DFT results

| Compound | Space group | System | Method | Calculated E<sub>gap</sub> [eV] | observed |
|---|---|---|---|---|---|
| SrMgGaGe2 | I-4m2 | - | HSE12s | 0.00 | - |
| LiSrP (lithium strontium phosphide) | P6<sub>3</sub>/mmc | (11-20) surface plane, 6.5-Å-thick slab | rVV10 | 0.44 | - |
| TiMo2 | P-3m1 | (11-20) surface, 8.8 Å film | HSE06 hybrid DFT | 0.00 | - |
| MgVO<sub>3</sub> (magnesium vanadium oxide) | Cmcm | (010) surface plane, 20.3-Å-thick slab | HSE12s | 4.55 | - |
| BaMg<sub>2</sub>Si<sub>2</sub> (barium magnesium silicide) | I4/mmm | (100) surface plane, 13.8-Å-thick slab | HSEsol | 0.00 | - |
| MgSc<sub>4</sub>AgZn<sub>2</sub> intermetallic | C2/m | - | WC | 0.00 | - |
| TaMo<sub>2</sub>CN<sub>2</sub> | P-6m2 | - | HISS | 0.00 | - |
| Pb<sub>4</sub>CdS<sub>5</sub> (lead cadmium sulfide) | Immm | (100) surface plane, 8.2-Å-thick slab | HSE06 hybrid DFT | 2.10 | - |
| La<sub>4</sub>CoCl<sub>5</sub> (lanthanum cobalt chloride) | C2/m | - | r2SCAN meta-GGA | 0.28 | - |
| Cu<sub>2</sub>SiS<sub>3</sub> | Cmc2<sub>1</sub> | - | HSE06 hybrid DFT | 2.53 | Cu2SiS3 (phase not stated): band gap = 2.56 eV |
| Hf<sub>2</sub>PtSi<sub>2</sub> (hafnium platinum silicide) | P4/mbm | (100) surface plane, 12.6-Å-thick slab | HSE06 hybrid DFT | 0.00 | - |
| Sr<sub>2</sub>CuGe<sub>2</sub>O<sub>7</sub> | P-42<sub>1</sub>m | (100) surface plane, 4.1-Å-thick slab | HSE06 hybrid DFT | 3.53 | - |
| Ti<sub>3</sub>Sb (titanium antimonide) | Pm-3m | (111) surface plane, 9.5-Å-thick slab | DFT (PBEsol) | 0.00 | bulk Ti3Sb (Pm-3n): band gap = 0 eV (a metal, no gap) |
| Hf<sub>2</sub>Pt<sub>2</sub>GaBi intermetallic | I-42d | - | HSE06 hybrid DFT | 1.13 | - |
| MgZr<sub>2</sub>N (magnesium zirconium nitride) | R3m | (11-20) surface plane, 8.2-Å-thick slab | HSE06 hybrid DFT | 0.00 | - |
| KBiTe<sub>2</sub> (potassium bismuth telluride) | R-3m | - | HSE12 | 1.79 | - |